Simulation summary

Calculations on Ga4Ti5 (P63/mcm, No. 193) (-2.4% biaxial strain in the (0001) plane) with GGA-PBEsol yield a calculated Eg of 0.00 eV. In experiments on LiBr (NaCl structure, Fm-3m) at ambient pressure, the band gap is 7.6 eV. With HSE06@PBE, we obtain for rocksalt lithium bromide (Fm-3m, No. 225) (at 1.5 GPa) a calculated Eg of 6.39 eV. With GGA-PBEsol, we obtain for MoNb (Cmmm, No. 65) (+3% biaxial strain in the (100) plane) a calculated Eg of 0.00 eV. Experimentally, BN (R3m) has an optical gap of 5.95 eV (3-layer polytype, 8 K, micro-photoluminescence). Calculations on rhombohedral boron nitride with rev-vdW-DF2 yield a calculated Eg of 4.09 eV. With r²SCANh, we obtain for HfSi2O6 (C2, No. 5) a calculated Eg of 6.59 eV. With PBEsol0, we obtain for ordered Sn0.5Ge0.5S (Pmn21, No. 31) (at 8 GPa) a calculated Eg of 1.45 eV. Experimentally, NiBr2 (R-3m) has a band gap of 3.5 eV (single crystal, 100 K, photoconductivity). With rev-vdW-DF2, we obtain for NiBr2 (R-3m) a calculated Eg of 0.44 eV. With revPBE+D3(BJ), we obtain for Al2AsSb (R3m) (+0.8% biaxial strain in the (10-10) plane) a calculated Eg of 0.57 eV. Calculations on a sheet of GaSe (+1% uniaxial strain along a shortest lattice vector, other dimensions held) with GGA-PBE yield a calculated Eg of 1.69 eV. With DFT-LDA, we obtain for AlGaZnO4 (Imma, No. 74) a calculated Eg of 3.16 eV. With DFT-LDA, we obtain for MoW2TaP4 (Pmm2, No. 25) (+1% uniaxial strain along [100]) a calculated Eg of 0.00 eV. Calculations on Na2HCl (R-3m, No. 166) (-2.4% biaxial strain in the (0001) plane, other dimensions held) with PBE0@PBE yield a calculated Eg of 5.95 eV. With HSE06@PBE, we obtain for Zn6S5Se (P3m1, No. 156) (+1.5% biaxial strain in the (0001) plane) a calculated Eg of 2.72 eV. Calculations on Ga2CoFe (P4/mmm, No. 123) with GGA-PBE yield a calculated Eg of 0.00 eV. With GGA-PBEsol, we obtain for SnCdCu2 (P-6m2, No. 187) (+2.4% biaxial strain in the (11-20) plane) a calculated Eg of 0.00 eV. Calculations on Co2PdNiGe4 (Pm) (+0.75% biaxial strain in the (001) plane) with r2SCAN meta-GGA yield a calculated Eg of 0.00 eV. Calculations on Au3Cu4 (Imm2) (+2% biaxial strain in the (001) plane, other dimensions held) with GGA-PBE yield a calculated Eg of 0.00 eV. Calculations on cristobalite-type boron phosphate (I-4, No. 82) (-1.5% uniaxial strain along [110], other dimensions held) with RPBE yield a calculated Eg of 7.53 eV. With GW (G₀W₀@PBE), we obtain for KRbBrI (P4/mmm, No. 123) (+3.6% biaxial strain in the (001) plane) a calculated Eg of 6.11 eV. With revPBE, we obtain for ordered Ta0.5Nb0.5P (P-6m2, No. 187) (+0.75% biaxial strain in the (0001) plane) a calculated Eg of 0.00 eV. Measurements on unstrained SrTiO3 (Pm-3m) find a band gap of 3.2 eV (powder, photoelectrochemical photocurrent spectrum). Calculations on cubic strontium titanate (Pm-3m, No. 221) (+1.5% biaxial strain in the (001) plane) with HSE06 hybrid DFT yield a calculated Eg of 3.24 eV. With HSEsol, we obtain for a two-dimensional (2D) nanosheet of BiSBr (bismuth sulfobromide) a calculated Eg of 2.13 eV. With PBE+D3(BJ), we obtain for PbSiAs2 (R3m, No. 160) (+1.5% biaxial strain in the (0001) plane) a calculated Eg of 0.00 eV. In the lab, unstrained MgO (Fm-3m) shows a band gap of 7.7 eV (direct, optical). With GW (G₀W₀@LDA), we obtain for rocksalt magnesium oxide (-0.8% biaxial strain in the (001) plane) a calculated Eg of 7.30 eV.